Calculated properties

Ca3BN3 [P4/mmm] / the study of doping limits (r²SCAN, against HSE06's band edges) / p-type doping limit relative to the valence band maximum -0.10 eV / n-type doping limit below the conduction band minimum -0.82 eV
PtGa [P213] / r2SCAN / enthalpy of formation -0.68 eV/atom; vs expt.: formation enthalpy = -114.6 kJ/mol, or -0.5939 eV/atom (298 K, direct synthesis calorimetry)
strontium amide [I41/amd, tetragonal] / r2SCAN / average volume per atom 11.8 Å³ per atom; vs expt.: volume = 11.58 Å³/atom (diffraction)
Pt(111) with a lattice strain of +1% / RPBE with the computational hydrogen electrode / η_ORR 0.562 V